| formula | symmetry | system | theory | remark | result | experimental value |
|---|---|---|---|---|---|---|
| perovskite SrTiO3 with 1 Ba for Sr in 4 formula units | - | (111) film at +2% biaxial strain, space group Pm, pseudocubic axes a ≤ b ≤ c | DFT (LDA) | not checked against measurements; for one orientation of the dopants; its symmetry isn't settled | a-axis lattice constant 3.918 Å; lattice constant b 3.919 Å; unit cell parameter c 3.919 Å; V per formula unit 60.12 Å3; mean bridging-anion bond angle between neighbouring octahedra 173.5 °; largest departure of a unit-cell angle from 90° 1.1 ° | - |
| Mo3Sb7 | Im-3m | - | DFT-r2SCAN | - | cell parameter a 9.620 Å | a = 9.551 Å (cubic Ir3Ge7-type, powder X-ray diffraction) |